First-principles data

vdW-DF-C09 gives a Hf3TiC2N2(110) slab in P4mm, no. 99 (4.5 Å thick film) (remark: doubtful: it includes the strain energy of another functional's geometry) a surface energy per unit area of 2.2 J m-2.
PBE0@PBE predicts that a GaAl3N4(11-20) slab in P3m1, no. 156 (4.7 Å thick film) has a theoretical band gap Eg of 3.8 eV. Experimentally, Al0.75Ga0.25N (alloy, wurtzite, P63mc) has a band gap of 5.25 eV (film, 300 K, deep-UV photoluminescence).
PBE+D3(BJ) gives an InTe(010) slab in C2/m, no. 12 (4.5 Å thick film) a theoretical band gap Eg of 0.8 eV. As measured, bulk InTe (I4/mcm) has a band gap of 0.22 eV (polycrystal, optical absorption).
r2SCAN+rVV10 predicts that a HfTi2N3(110) slab in I4/mmm, no. 139 (4.4 Å thick film) has a theoretical band gap Eg of 0.0 eV.
GGA-PBEsol gives an Ir(001) slab (3.8 Å thick film) a mean distance to the closest neighbouring atom of 2.576 Å, a separation of the film's two opposite outermost atomic planes of 1.723 Å and a minimum atomic pair distance r_min of 2.576 Å.
HSE06@PBE predicts that a Si(111) slab (film thickness: 9.4 Å, termination: H) has a theoretical direct gap Eg,dir of 2.509 eV. Experiment gives bulk Si (Fd-3m) a smallest direct gap of 3.4 eV (300 K).
GGA-PBEsol gives V substituting for Nb in TaNbC in P3m1 (1 in 9) an energy of substitution of 0.4 eV.
HSE gives Ga2PSb in Cm, no. 8 (remark: doubtful: the step to a band edge, which was taken from another method's bands, may not hold here) a theoretical band gap Eg of 0.0 eV.